Simulation summary

Mn-Fe-Al compound MnFe5Al3 (Fmm2) by DFT-PBEsol (remark: doubtful) -> bulk modulus 181 GPa
Zr-Ru-Zn compound ZrRuZn (P-62m) by PET-OMat-S (machine-learned potential) -> bulk modulus 146 GPa
Ag-Ru compound AgRu7 (P4/mmm) by HSE12 -> bulk modulus 277 GPa
Hf-Ru-Al compound Hf4RuAl (I422) by DFT (r2SCAN) -> bulk modulus 132 GPa
zirconium tungsten sulfide ZrWS4 (Cm) by HSE06+D3(BJ) -> bulk modulus 61 GPa
Mn-Tl-Al compound MnTlAl2 (I4/mmm) by DFT-PBEsol (remark: not the ground state) -> bulk modulus 78 GPa
Ca2SiAl (Cmcm) by DFT-PBEsol -> bulk modulus 52 GPa
In2Ga2STe3 (P3m1) by rVV10 -> bulk modulus 27 GPa
GaBNAs (P-6m2) by SevenNet-0+D3(BJ) (machine-learned potential) (remark: doubtful: it relaxed to a cell whose proportions differ from the given one's by over 8%) -> bulk modulus 77 GPa
Rh-Cu-Zn compound RhCu2Zn3 (P4/mmm) by DFT-PBEsol -> bulk modulus 152 GPa
MgCd3S2Te2 (Pm) by DFT-PBEsol -> bulk modulus 47 GPa
molybdenum diboride (Pmmn) by DFT-PBEsol -> bulk modulus 300 GPa; vs expt.: MoB2 (R-3m): bulk modulus = 299 GPa (powder, synchrotron XRD in a diamond anvil cell)
In2Br5Cl (P1) by rVV10 -> bulk modulus 17 GPa
chromium aluminum hydride CrAlH6 (R-3) by DFT-PBEsol -> bulk modulus 36 GPa
Mg2Zn2S3Te (Cmmm) by PET-OMat-S (machine-learned potential) -> bulk modulus 69 GPa
BaRuAs (P4/nmm) by MACE-MPA-0 (machine-learned potential) -> bulk modulus 29 GPa
Cu3SbS4 (P-43m) by hybrid DFT (HSE06) -> bulk modulus 71 GPa
aluminum indium phosphide AlInP2 (Cm) by PET-OMAD-S (machine-learned potential) -> bulk modulus 74 GPa
Ca-Ir-Zn compound Ca2IrZn6 (P-3m1) by SevenNet-l3i5 (machine-learned potential) -> bulk modulus 57 GPa
Ba2ZrHfO6 (P4/mmm) by DFT-PBEsol -> bulk modulus 169 GPa
Y-Hf-Ag compound YHfAg4 (Cmmm) by DFT-PBEsol -> bulk modulus 112 GPa
copper aluminum sulfide Cu3AlS4 (I-42m) by DFT-PBEsol -> bulk modulus 93 GPa
Cu2Te2Se (R-3m) by PET-MAD-S 1.6 (machine-learned potential) -> bulk modulus 64 GPa
Mo-Al compound Mo3Al5 (Cmmm) by DFT-PBEsol -> bulk modulus 166 GPa